With HSE06+D3, we obtain for a nanosheet of ZrSn2Se6 [R-3] (3-layer) a calculated smallest direct gap of 1.155 eV.
With HSEsol, we obtain for a nanosheet of h-boron nitride (2-layer) a calculated smallest direct gap of 6.042 eV. As measured, BN (hexagonal (layered), P63/mmc) has a smallest direct gap of 6.42 eV (film, 300 K, photocurrent excitation spectroscopy).
With LDA, we obtain for the (010) surface of SbGaS2Te [Cc] (18.6 Å film) a calculated smallest direct gap of 0.969 eV.
With r²SCAN, we obtain for In5N4P (11-20) [R3m] (d_slab = 5.4 Å) a calculated smallest direct gap of 0.736 eV.